DFT results

Formula & Space group & System & Method & Remark & Calculated smallest direct gap [eV] & lab value \\
\hline
Sc$_{3}$InAl$_{2}$N$_{6}$ & Amm2 & - & HSE06 & - & 2.459 & - \\
SnGeBi$_{4}$Te$_{8}$ & - & sheet, uniaxial ΔL/L$_{0}$ = +2% along the in-plane direction orthogonal to a shortest lattice vector & HSEsol & - & 0.622 & - \\
WMoS$_{4}$ & Pm & biaxial ε$_{∥}$ = +0.75%, (001) plane & rev-vdW-DF2 & - & 1.622 & unstrained WMoS4 (alloy, P63/mmc): smallest direct gap = 1.92 eV (80 K, reflectance) \\
LaYAl2O6 & R32 & - & HSE06@PBE & - & 6.739 & - \\
InB$_{3}$O$_{6}$ & C2 & - & PBEsol & - & 3.447 & - \\
SnCdO$_{2}$ & P4mm & - & SCAN & - & 1.278 & - \\
hafnium(IV) oxide & Pca2$_{1}$ & (001) in-plane biaxial strain of -3.6%, no out-of-plane cell relaxation & r2SCAN & - & 5.006 & unstrained HfO2 (monoclinic, P21/c): smallest direct gap = 5.61 eV (powder, 300 K, diffuse reflectance) \\
SnSi$_{5}$C$_{6}$ & Cm & biaxial ε$_{∥}$ = -2%, (001) plane & HSE06@PBE & - & 2.400 & - \\
Ga$_{3}$NP$_{2}$ & P3m1 & - & PBE0 & doubtful: the run may have ended in a false, metastable or unconverged electronic or spin state & 0.606 & - \\
paraelectric antimony sulphoiodide & Pnma & +2.4% [010] uniaxial strain, lateral dimensions fixed & r2SCAN+D3(BJ) & - & 1.981 & unstrained SbSI (paraelectric, Pnma): smallest direct gap = 1.88 eV (along c, 298 K, E parallel to c, absorption edge) \\
willemite-II trisilicon tetranitride & - & - & r2SCAN & - & 4.890 & Si3N4 (cubic spinel, Fd-3m): band gap = 4.8 eV (powder, soft X-ray absorption and emission spectroscopy) \\
Li$_{3}$CuO$_{3}$ & P4$_{2}$/mnm & biaxial ε$_{∥}$ = +3%, (001) plane & B3LYP & - & 3.169 & - \\
InAl$_{2}$Sb$_{3}$ & P3m1 & - & GW (G0W0 from PBE) & - & 1.266 & - \\
BaSrZr2O6 & P4/mmm & - & PBEsol0 & - & 5.493 & - \\
SnSc2Se4 & - & sheet & HSE06 & - & 1.286 & - \\
α-quartz silicon(IV) oxide & P3$_{1}$21 & pressure: 5 GPa & GW (G0W0 from PBE) & - & 9.282 & SiO2 (P42/mnm) at ambient pressure: optical gap = 8.75 eV (single crystal, 290 K, optical absorption threshold) \\
melilite-type Ba$_{2}$CdGe$_{2}$O$_{7}$ & - & - & PBEsol & - & 2.963 & - \\
Li$_{4}$Cl$_{3}$Br & Cmmm & -3% [100] uniaxial strain, lateral dimensions fixed & HSE06@PBE & - & 6.803 & - \\
WZ aluminium arsenide & - & - & GW (G0W0 from PBE) & - & 2.564 & AlAs (F-43m): smallest direct gap = 2.9 eV (300 K) \\
alpha-PbO2-type tin(IV) oxide & Pbcn & - & HSE06 & - & 2.989 & SnO2 (Pbcn): band gap = 3.74 eV (film, optical transmission) \\
MgCdPb2O4 & I4mm & +1.6% biaxial strain in the (001) plane & r2SCAN+rVV10+SOC & - & 0.511 & - \\
Pb4SeSTe2 & P4/mmm, tetragonal & - & r2SCAN & - & 0.312 & - \\
Ba$_{2}$SnTiO$_{6}$ & P4mm & +4.5% [001]/[100] shear strain & HSE03 & - & 4.336 & - \\
Cs$_{2}$RbI$_{3}$ & I4/mmm & +3% strain applied along the [001] axis & GW (G0W0 from PBE) & - & 6.047 & - \\